DFT results

1. cubic EuOs₄Sb₁₂ (Im3̄): BLYP lattice parameter along the a axis 9.634 angstrom [observed: a = 9.319 Å (filled skutterudite)]
2. cubic strontium difluoride (Fm3̄m): optB86b-vdW lattice parameter along the a axis 5.801 angstrom [observed: a = 5.8 Å]
3. 1T-zirconium disulphide: BEEF-vdW lattice parameter along the a axis 3.697 angstrom, unit-cell parameter c 6.280 angstrom [observed: a = 3.661, c = 5.825 Å (CdI2 type)]
4. niobium tin carbide MAX phase: BLYP lattice parameter along the a axis 3.337 angstrom, unit-cell parameter c 13.942 angstrom [observed: a = 3.247, c = 13.771 Å (293 K, powder X-ray diffraction)]
5. TaMn2 (P63/mmc): r²SCAN lattice parameter along the a axis 4.972 angstrom, unit-cell parameter c 7.988 angstrom [observed: a = 4.852, c = 7.911 Å (MgZn2 type (C14))]
6. hexagonal yttrium manganate (P6₃cm): GGA-PBE lattice parameter along the a axis 6.149 angstrom, unit-cell parameter c 11.503 angstrom [observed: a = 6.135, c = 11.414 Å (hexagonal, single crystal, 298 K, single-crystal X-ray diffraction)]
7. CdI2-type magnesium diiodide: r²SCAN lattice parameter along the a axis 4.187 angstrom, unit-cell parameter c 7.176 angstrom [observed: a = 4.14 Å (CdI2 type)]
8. Heusler AlNbNi₂: r²SCAN+D3 lattice parameter along the a axis 5.918 angstrom [observed: a = 5.97 Å]
9. rhodochrosite (manganous carbonate): revPBE+D3 (remark: D3 may have made this false) lattice parameter along the a axis 4.805 angstrom, unit-cell parameter c 15.576 angstrom [observed: a = 4.771, c = 15.664 Å (calcite type)]
10. BaCuSeF (P4/nmm): vdW-DF3-opt2 lattice parameter along the a axis 4.216 angstrom, unit-cell parameter c 9.054 angstrom [observed: a = 4.239, c = 9.122 Å]
11. CsPbI2Br (Pnma): BLYP lattice parameter along the a axis 9.335 angstrom, b-axis length 12.123 angstrom, unit-cell parameter c 9.011 angstrom
12. beta-lithium aluminide (Fd3̄m): rVV10 lattice parameter along the a axis 6.344 angstrom [observed: a = 6.37 Å (δ, cubic)]
13. monoclinic Cu₃KS₂ (C2/m): vdW-DF-cx lattice parameter along the a axis 14.429 angstrom, b-axis length 3.847 angstrom, unit-cell parameter c 8.154 angstrom, lattice angle β 113.00 degrees [observed: a = 14.773, b = 3.946, c = 8.182 Å (single crystal, X-ray diffraction, on the paper's own axes)]
14. rocksalt strontium monosulfide (Fm3̄m): r²SCAN lattice parameter along the a axis 6.042 angstrom [observed: a = 6.02 Å (298 K)]
15. CdI2-type zirconium(IV) selenide: HSE lattice parameter along the a axis 3.790 angstrom, unit-cell parameter c 6.790 angstrom [observed: a = 3.771, c = 6.129 Å]
16. cubic Laves phase lanthanum dialuminide: PBE+D3 lattice parameter along the a axis 8.038 angstrom [observed: a = 8.16 Å (C15 (Cu2Mg type))]